compound  symmetry  case  theory  result  measured
potassium sodium silver oxide (K4NaAg3O4)  I-42m  -  PBEsol  average electron effective mass 0.24 m_e  -
PtNiGe2Si2  R-3m  under uniaxial strain of +1.2% in the [0001] direction  r2SCAN  density of states N(E) averaged over approximately EF ± 0.2 eV 0.318 states/eV per atom; strain-induced change in total energy 0.690 meV atom⁻¹; σ (uniaxial, tension positive) 0.679 GPa  -
TaPd2P2  P-3m1  -  PET-OMat-S (machine-learned potential)  elastic modulus C44 67.32 GPa; Poisson's ratio (Voigt–Reuss–Hill average) 0.358; vL (polycrystal) 4.988 km s⁻¹; isotropic aggregate VS 2.345 km s⁻¹; Debye temperature from elastic wave velocities 312.6 K  -
barium aluminum tantalate  Fm-3m  -  PBEsol  average electron effective mass 0.84 m_e  -
sodium potassium zirconium selenide (NaK3ZrSe4)  P-43m  -  WC  average electron effective mass 0.91 m_e  -
Nb5Al3 intermetallic  Cmmm  -  PBEsol  Debye temperature from elastic wave velocities 405.8 K  -
TiMo3Se2Te6  P3m1  under uniaxial strain of +1% in the [1-100] direction  HSE06  theoretical electronic band gap 0.00 eV  -
Hg2Mg2Se3Te  P-4m2  +1.6% biaxial strain in the (100) plane, other dimensions held  r2SCANh  theoretical electronic band gap 0.96 eV  -
TiMo5 intermetallic  Cmmm  -  PET-OMat-S (machine-learned potential)  atomic volume 15.7 A^3/atom  -
copper tin fluoride (CuSnF6)  P-1  -  PBEsol  net magnetic moment μ 0.12 μ_B/atom  -
cesium iodate  Pmn21  -  r2SCAN  theoretical electronic band gap 3.39 eV  CsIO3 (R3m): band gap 4.2 eV (powder)
MgCdZn2Se3S  Cm  -  r2SCAN+D3(BJ)-ATM  mh* (harmonic average over directions) 0.412 m_e; formation energy referenced to the I-42m phases of MgCdZn2Se4 and MgCdZn2S4 3.658 meV atom⁻¹  -